Benchmark for NiAuSn2 (P-3m1)

### Lattice constant c
| source | value | notes |
|---|---|---|
| expt. | 5.292 Å | single crystal, X-ray diffraction |
| DFT (PBE) | 5.368 Å | calculated |
| r2SCAN meta-GGA | 5.309 Å | calculated |

### Lattice constant a
| source | value | notes |
|---|---|---|
| expt. | 4.124 Å | single crystal, X-ray diffraction |
| DFT (PBE) | 4.172 Å | calculated |
| r2SCAN meta-GGA | 4.123 Å | calculated |